First-principles data

N3NbTi2 (space group I4/mmm) was studied in GGA-PBEsol, where its volume equals 10 Å³/atom. Al2As3Ga2Sb (space group Fmm2) was studied in PET-OMAD-S (machine-learned potential), where its volume equals 24 Å³/atom. Within rev-vdW-DF2, Cl2O2W (space group Pmc21) is found to have a volume of 24 Å³/atom. Within MACE-MPA-0+D3(BJ) (machine-learned potential), claudetite (As2O3) (space group P21/c) is found to have a volume of 17 Å³/atom. As measured, it has a volume of 16.25 Å³/atom (100 K, diffraction). Ba2CaO12PbZr4 (space group I4/mmm) was studied in SevenNet-l3i5 (machine-learned potential), where its volume equals 15 Å³/atom. Within GGA-PBE, SnGe2SiO8 (space group Pmmm) is found to have a volume of 10 Å³/atom. Within GGA-PBE, Ni2Si2Y (space group I4/mmm) is found to have a volume of 15 Å³/atom. In experiments on it, the volume is 14.97 Å³/atom (diffraction). Al6O12W (space group R-3) was studied in MACE-MPA-0 (machine-learned potential), where its volume equals 9 Å³/atom. Within PET-OMAD-S (machine-learned potential), Al2GaP3 (space group P3m1) is found to have a volume of 20 Å³/atom. Within GGA-PBEsol, matlockite-type BaFI (space group P4/nmm) is found to have a volume of 28 Å³/atom. Measurements on it find a volume of 28.74 Å³/atom (diffraction). Within PET-MAD-S 1.6 (machine-learned potential), Heusler LuCu2In (space group Fm-3m) is found to have a volume of 17 Å³/atom. Measurements on it find a volume of 17.24 Å³/atom (diffraction). Within GGA-PBEsol, AlGaInN6Sc3 (space group Cm) is found to have a volume of 11 Å³/atom.